r²SCAN+D3(BJ) predicts that Ge2Si5C5 in Cm has a mean atomic volume of 15 Å³/atom.

DFT-PBEsol predicts that Li2TaNbO6 in I4mm, no. 107 (ε_biax = -0.75% in the (001) plane) has a lattice parameter a of 5.479 Å, a lattice constant c of 8.134 Å, a density of 5.219 g cm⁻³, an average nearest-neighbor distance of 1.924 Å, a shortest Li–X distance (X in the first shell) of 2.090 Å and a largest Li–ligand distance in the first coordination shell of 2.090 Å.

DFT-PBEsol predicts that SnGeO4 in Cmmm, no. 65 has a calculated direct gap Eg,dir of 0.560 eV.

PET-OMat-S (machine-learned potential) gives gray Se a modulus of rigidity (Hill average) of 5.48 GPa, a polycrystalline Young's modulus (Hill) of 13.32 GPa, a single-crystal elastic constant C11 of 6.96 GPa, a single-crystal elastic constant C12 of 2.75 GPa, a single-crystal elastic constant C13 of 4.48 GPa and a single-crystal elastic constant C33 of 59.45 GPa. When Se (P3121) is measured, the shear modulus is 9.2 GPa (hexagonal, 300 K, Voigt-Reuss-Hill average of measured single-crystal constants), the Young's modulus is 23.4 GPa (hexagonal, isotropic average from single-crystal elastic constants, ultrasonics), the C11 is 18.7 GPa (hexagonal, single crystal, 300 K), the C12 is 7.1 GPa (hexagonal, single crystal, 300 K), the C13 is 20.2 GPa (single crystal) and the C33 is 74.1 GPa.

DFT-r2SCAN gives Y2NiSiS6 in P4/mmm, no. 123 a calculated VBM–CBM gap of 0.0 eV.

DFT (LDA) gives Zr4As5P3 in Pm, no. 6 a formation energy from the elements of -1.0 eV atom⁻¹.

revTPSS gives MoRu11 in R32, no. 155 a near-Fermi-level density of states (DOS, window half-width ≈ 0.4 eV) of 0.895 states/eV per atom.

r²SCAN+SOC gives YPtSb in F-43m (-2% biaxial strain in the (001) plane) an E_strained − E_unstrained of 11.88 meV/atom and a mean in-plane stress (negative in compression) of -4.112 GPa.

DFT-PBEsol gives a sheet of MoSeTe a calculated direct gap Eg,dir of 0.324 eV.

Tersoff (force field) gives GeSi7 in R3m, no. 160 (ε_biax = +2% in the (0001) plane) a mean atomic volume of 21 Å³/atom.

DFT-PBE gives RbAgF3 in Pm-3m (started as I4/mcm) a near-Fermi-level density of states (DOS, window half-width ≈ 0.4 eV) of 0.302 states/eV per atom, a modulus of rigidity (Hill average) of 20.04 GPa, a polycrystalline Young's modulus (Hill) of 53.73 GPa, a single-crystal elastic constant C11 of 94.17 GPa, a single-crystal elastic constant C12 of 37.22 GPa and a single-crystal elastic constant C44 of 15.79 GPa.

HSEsol gives NaLiH2 in P4/mmm (-2% biaxial strain in the (001) plane) a calculated direct gap Eg,dir of 4.952 eV.

HSE06@PBE gives a 2D slab of WMoS4 (-0.75% in-plane biaxial strain) a VBM depth below vacuum of 6.0 eV.

r²SCAN+D3(BJ) gives KO3Br in R3m, no. 160 a static k value of 6. In experiments on KO3Br (R3m), the static permittivity is 7.3 (298 K, at 2 MHz).

DFT-r2SCAN gives ZrTaNb2N4 in P3m1, no. 156 (ε_biax = -1.2% in the (0001) plane) a relative change in the (0001) interplanar spacing of 0.564 %.

PET-MAD-S 1.6+D3(BJ) (machine-learned potential) predicts that cinnabar-type HgSe has a mean atomic volume of 27 Å³/atom. In experiments on HgSe (F-43m), the volume is 28.15 Å³/atom (diffraction).

DFT-r2SCAN predicts that Sn3Si5 in Pm, no. 6 has a mean atomic volume of 25 Å³/atom.

PET-OMat-S (machine-learned potential) gives rock-salt PbSe in Fm-3m a mean atomic volume of 30 Å³/atom. As measured, it has a volume of 28.67 Å³/atom (298 K, diffraction).

DFT-PBE predicts that ScNbO4 in P-4m2, no. 115 (P = 20 GPa) has a mean atomic volume of 10 Å³/atom.

RPBE predicts that Nb2AsP in Imm2, no. 44 (ε_biax = +1% in the (001) plane) has an E_strained − E_unstrained of 3.207 meV/atom and a mean in-plane stress (negative in compression) of 3.022 GPa.

DFT-PBEsol predicts that Ba2ZrSnO6 in P4/mmm (-1.2% biaxial strain in the (001) plane) has a relative change in the (001) interplanar spacing of 0.693 %.

DFT-r2SCAN predicts that CsCuBr3 in C2221, no. 20 (under biaxial strain of -1.5% in the (010) plane, other dimensions fixed) has an E_strained − E_unstrained of 1.690 meV/atom and a mean in-plane stress (negative in compression) of -0.522 GPa.

DFT-r2SCAN gives InAlSb2 in P3m1, no. 156 (remark: without LO-TO splitting) a highest Γ-point phonon frequency of 307 cm^-1.

DFT (LDA) predicts that 2H-TaS2 has a near-Fermi-level density of states (DOS, window half-width ≈ 0.2 eV) of 0.741 states/eV per atom.

DFT-r2SCAN gives TaNbMoP3 in P-6 a near-Fermi-level density of states (DOS, window half-width ≈ 0.2 eV) of 0.414 states/eV per atom.

PBE+D3 gives GaInAsSb in Pmm2, no. 25 a mean atomic volume of 29 Å³/atom.

MACE-MPA-0+D3(BJ) (machine-learned potential) gives inverse perovskite LiBaF3 (sheared by +3% between the [110] and [001] axes) a softest optical mode frequency at q = 0 (negative if unstable) of 120.0 cm^-1.

PBE+D3(BJ) predicts that CdHgTe2 in P-6m2, no. 187 (Amm2 symmetry before relaxation) has a formation energy from the elements of -0.1 eV atom⁻¹.

WC gives D023 HfAl3 in I4/mmm, no. 139 a mean atomic volume of 17 Å³/atom.

DFT-PBE predicts that HgZn2SeTe2 in P3m1, no. 156 (P = 6 GPa) (remark: without LO-TO splitting) has a highest Γ-point phonon frequency of 226 cm^-1.

DFT-r2SCAN gives HfTa in I41/amd, no. 141 a near-Fermi-level density of states (DOS, window half-width ≈ 0.4 eV) of 1.497 states/eV per atom.

DFT-PBE predicts that rock salt ZrN has a near-Fermi-level density of states (DOS, window half-width ≈ 0.2 eV) of 0.341 states/eV per atom and a ⟨vF⟩ of 10.00 10⁵ m/s.